DFT results

compound, space group, system, theory, remark, result, measured
Ti4Ru5Sn, P4/mmm, "(101) surface plane, t_film = 9.0 Å", r2SCAN, -, mean nearest-neighbour distance 2.510 Å; slab thickness d between the centres of the outermost atoms 8.161 Å; shortest interatomic distance 2.395 Å, -
CrSbS3, Pnma, "(001) surface plane, t_film = 6.3 Å", HSE12, -, calculated VBM–CBM gap 2.4 eV, bulk CrSbS3 (Pnma): band gap = 0.9 eV (resistivity against temperature)
RaCrS2, -, "(001)-oriented slab, film thickness ~9 Å, plane indexed on the ordered lattice", HSE06, -, valence band maximum below the vacuum level 3.4 eV, -
RbK2Mn2F7, I4/mmm, -, r2SCAN, not the ground state, lattice parameter a 4.204 Å; c 21.60 Å, -
SnBi2Sb, C2/m, -, PBEsol, -, DOS within ~0.4 eV of E_F 0.533 states/eV per atom, -
CaSe2O5, C2/c, "(001) surface plane, t_film = 10.7 Å", BEEF-vdW, -, valence band maximum below the vacuum level 6.8 eV, -
Cd3HgSeTe3, P3m1, "P substituting for Te (next to 4 Cd), 1 in 12", r2SCAN, -, lattice parameter a 4.516 Å; c 14.91 Å; average bond length at the dopant site (4 nearest neighbors) 2.507 Å; relative change in mean atomic volume -2.407 %, -
Mg2SnZnO4, Pm, "Li dopant on a Mg site (Li_Mg) (site 2 of 2), 25% Li-doped", HSE06, doubtful, calculated maximum gap around the Fermi energy 0.638 eV, -
Ti2NiAs, P2_1/m, -, MACE-MPA-0 (machine-learned potential), -, average volume per atom 15 Å³ per atom, -
LiTiSi2O6, C2/c, "(001) surface plane, t_film = 7.4 Å", HSE06, -, net spin moment 0.1 μ_B/atom, -
Ca3YAl8, P3m1, -, HSE06, -, DOS within ~0.4 eV of E_F 0.436 states/eV per atom, -
AlCl3, R-3, "2D slab, layer count 4", rev-vdW-DF2, -, CBM depth below vacuum 2.6 eV, -